Calculations on CdZn2SeTe2 (Cm) (-2.4% biaxial strain parallel to (010)) with r2SCAN meta-GGA yield an electron band mass of 0.11 m_0.
Calculations on CsCl-type AuZn with PET-OMAD-S (machine-learned potential) yield a bulk modulus of 130 GPa. When it is measured, the bulk modulus is 131.5 GPa (single crystal, from measured elastic constants).